Compound, Symmetry, Case, experimental value, Method, Remark, Result
SnMgO2, No. 11, -, -, DFT (LDA), doubtful: it includes the strain energy of another functional's geometry, formation energy from the elements -1.88 eV atom⁻¹
In3SbP2, No. 119, under biaxial strain of -0.5% in the (110) plane, -, PET-OMat-S (machine-learned potential), -, elastic strain energy 0.367 meV atom⁻¹; mean in-plane stress σ_∥ (positive = tensile) -0.368 GPa
W4S5Se3, No. 6, -, -, r²SCAN+D3(BJ), doubtful, average electron effective mass 0.51 m_e
PtPb, No. 194, -, volume = 21.49 Å³/atom (diffraction), DFT (PBE), -, volume per atom 23.4 Å^3/atom
MgCdZn2O4, No. 156, -, -, DFT (r2SCAN), -, m_h* (harmonic average over directions) 0.682 m_e
Sn2Pb3SeTe4, No. 8, -, -, DFT (PBE), doubtful: it includes the strain energy of another functional's geometry, formation energy from the elements -0.36 eV atom⁻¹
Na2PtH4, No. 139, -, -, DFT (PBE), -, m_h* (harmonic average over directions) 2.464 m_e
CdHgZnSe3, P3m1, -, -, DFT (PBE), -, volume per atom 28.0 Å^3/atom
PdNiGe4, R-3m, -, -, PET-OMat-S (machine-learned potential), without LO-TO splitting, highest Γ-point phonon frequency 201 cm-1
AuSi4, No. 68, under 2.5 GPa pressure, -, PET-OMat-S (machine-learned potential), -, volume per atom 16.1 Å^3/atom
TiFeCoPt, No. 99, "ε_[110] = +2%, uniaxial", -, DFT (PBE), -, length of lattice vector a 3.169 angstrom; cell length c 5.479 angstrom; density ρ 10.80 g/cc; average distance from each atom to its closest neighbor 2.517 angstrom; smallest first-neighbour distance of titanium 2.517 angstrom; longest Ti–X distance (X = first-shell neighbor) 2.685 angstrom
TaNbSb2, No. 44, -, -, DFT (PBEsol), -, lowest zone-center optical phonon frequency (negative if imaginary) 105.3 cm-1
SnGe5N8, No. 6, under biaxial strain of +2.4% in the (001) plane, -, DFT (PBEsol), -, average electron effective mass 0.20 m_e
Mn2Te3, No. 167, -, -, DFT (PBEsol), -, calculated energy band gap 0.00 eV
GeTiO4, No. 216, under biaxial strain of -4.5% in the (001) plane, -, PET-OMat-S (machine-learned potential), -, elastic strain energy 20.76 meV atom⁻¹; mean in-plane stress σ_∥ (positive = tensile) -3.176 GPa
HfZrC2, P4/mmm, -1.2% uniaxial strain along [001], -, DFT (PBEsol), -, volume per atom 12.4 Å^3/atom
RuCo3NiSi10, No. 8, under 4 GPa pressure, -, r²SCAN+rVV10, "doubtful: the cells may differ in a second way, such as a distortion that only some of them made, so their differences needn't come from the stated change", density of electronic states g(E) within roughly 0.4 eV on either side of the Fermi level 0.263 states/eV per atom
BaYMn2O5, P4/mmm, +1.2% uniaxial strain along [001], unstrained BaYMn2O5 (P4/nmm): volume = 13.08 Å³/atom (diffraction), DFT (PBEsol), not the ground state, volume per atom 12.4 Å^3/atom
InGaAsSb, No. 160, under biaxial strain of +1.2% in the (0001) plane, -, PBE+D3(BJ), -, volume per atom 29.4 Å^3/atom
Rb2Pd3S4, No. 69, -, -, DFT (PBEsol), -, volume per atom 24.2 Å^3/atom
SbNbS4, No. 187, -, -, r²SCAN+rVV10, doubtful: it includes the strain energy of another functional's geometry, formation energy from the elements -0.57 eV atom⁻¹
Hf2TiN3, No. 164, under biaxial strain of -3% in the (0001) plane, -, CHGNet 0.3.0 (machine-learned potential), -, elastic strain energy 12.87 meV atom⁻¹; mean in-plane stress σ_∥ (positive = tensile) -6.009 GPa
Sn6C5, C2/m, +4.5% shear strain between [010] and [001], -, PBE+D3, -, density of electronic states g(E) within roughly 0.4 eV on either side of the Fermi level 0.306 states/eV per atom; elastic strain energy 5.903 meV atom⁻¹; stress in shear 2.675 GPa
InGaAl2P4, No. 115, -, -, DFT (PBE), -, volume per atom 22.1 Å^3/atom